We ran PBE+D3(BJ) on ordered InP0.5As0.5(11-20) (space group R3m) (t_film = 4.2 Å) and found that its valence band maximum below the vacuum level is 5.17 eV.

We ran rSCAN on 2H-SiC(10-10) (space group P6_3mc) (hydrogen-terminated film, 5.4 Å thick) and found that its valence band maximum below the vacuum level is 5.30 eV.

In the lab, WS2 (R3m) shows an ionisation energy of 5.74 eV (film, 1 layer). When a freestanding sheet of 2H-WS2 (space group P6_3/mmc) (number of layers: 2) is calculated with rev-vdW-DF2, the valence band maximum below the vacuum level is 5.55 eV.

We ran r²SCAN on a freestanding sheet of hafnium tin sulfide HfSn3S8 and found that its valence band maximum below the vacuum level is 6.96 eV.